Al₅Cd (Pmma, No. 51), lattice fixed to that of Al₅Zn | HSE06 hybrid DFT (remark: doubtful: the k-mesh, or the interpolation on it, may be too coarse) | electronic DOS in a window of about ±0.4 eV centered on the Fermi energy: 0.303 states/eV per atom
C₁₀H₂₄Cu₂N₄O₈ (P1̄, No. 2), at 2 GPa | HISS (remark: not the ground state) | magnetization M: 0.04 μB/atom
Rh₄Zn₃Sn (I4/mmm, No. 139) | MS-B86bl | electronic DOS in a window of about ±0.2 eV centered on the Fermi energy: 0.299 states/eV per atom
KNaCu₂C₄ (P4/mmm, No. 123) | SevenNet-0 (machine-learned potential) | E_form: 0.25 eV atom⁻¹
BiVF₆ (R3̄, No. 148) | AM05 (remark: doubtful: it includes the strain energy of another functional's geometry) | E_form: -2.50 eV atom⁻¹
ordered MoSe₁.₅Te₀.₅ (P1̄, No. 2), P1̄ ordering, 41% unlike pairs | r2SCAN+D3(BJ) | average volume per atom: 22.4 Å³ per atom
Ba₂LaAu (Pmmn, No. 59) | SG4 (remark: doubtful: it includes the strain energy of another functional's geometry) | E_form: -0.19 eV atom⁻¹
PtNi₂Ga (I4̄m2, No. 119) | DFT (PBEsol) | average volume per atom: 12.3 Å³ per atom
Zr2InN (P63/mmc), +1.6% biaxial strain in the (0001) plane | mBEEF | electronic DOS in a window of about ±0.2 eV centered on the Fermi energy: 0.424 states/eV per atom
Au₄AlGa₃Te₈ (P1, No. 1) | DFT (PBEsol) | E_form: -0.16 eV atom⁻¹
Ti₄Mo₃ (Cm, No. 8), at 5 GPa | EAM (force field) | average volume per atom: 16.1 Å³ per atom
Fe3Ir2Ni5 (P3m1) | v2-sregTM | electronic DOS in a window of about ±0.2 eV centered on the Fermi energy: 1.237 states/eV per atom | spin polarization P close to the Fermi level: -25.62 % | maximum spin magnetic moment on a single atom: 2.636 μB
Cd₂Be₄Se₃Te₃ (P3m1, No. 156) | SG4 | CBM effective mass: 0.16 mₑ
Sc₂YAlN₄ (Cm, No. 8) | DFT (PBEsol) | compression modulus: 184 GPa
CaGeO3 wollastonite (P-1), +1.6% biaxial strain in the (001) plane | r2SCAN meta-GGA | lattice parameter along the a axis: 7.437 Å | unit-cell parameter b: 7.679 Å | lattice parameter c: 8.062 Å | volumetric mass density: 3.594 g/cm³ | mean NN distance: 1.863 Å | shortest Ge–neighbor distance in the first coordination shell: 1.711 Å; vs expt.: CaGeO3 (P-1): a = 7.292 Å (crystal structure refinement, on the paper's own axes); unstrained CaGeO3 (wollastonite type, P-1): density = 3.75 g/cm³
V₂Re₂C₃ (C2/m, No. 12) | r2SCAN meta-GGA | electronic DOS in a window of about ±0.2 eV centered on the Fermi energy: 0.457 states/eV per atom
CuAlS₂ (P4₂/m, No. 84) | PET-MAD-S 1.6 (machine-learned potential) | E_form: -0.84 eV atom⁻¹
Ta₂VFe₃ (R3̄m, No. 166), ferromagnetic alignment | PBEsol+SOC | electronic DOS in a window of about ±0.2 eV centered on the Fermi energy: 1.299 states/eV per atom | maximum spin magnetic moment on a single atom: 0.750 μB | max. abs. orbital moment on a single atom: 0.068 μB
Bi₃Sb₂Se₂ (C2/m, No. 12) | BEEF-vdW | electronic DOS in a window of about ±0.2 eV centered on the Fermi energy: 0.319 states/eV per atom
Pd5AuIn3 (P63/mcm), at 2.5 GPa | HSE06 hybrid DFT | electronic DOS in a window of about ±0.4 eV centered on the Fermi energy: 0.292 states/eV per atom
Co3Ga2Ge (Cmmm), spins alternating (001) planes | r2SCAN meta-GGA | calculated band gap Eg: 0.00 eV
Sr₄AuIn₃ (Pmm2, No. 25) | r2SCAN meta-GGA | Debye temperature (elastic): 174.5 K
Rh₃IrAl₄ (P4/mmm, No. 123) | r2SCAN meta-GGA | lattice parameter along the a axis: 2.980 Å | lattice parameter c: 11.94 Å | volumetric mass density: 9.537 g/cm³ | mean NN distance: 2.579 Å | shortest Al–neighbor distance in the first coordination shell: 2.575 Å | distance from aluminum to the furthest atom in its first coordination sphere: 2.595 Å
TeO₂Cl₂ (Fdd2, No. 43) | rev-vdW-DF2 | E_form: -0.45 eV atom⁻¹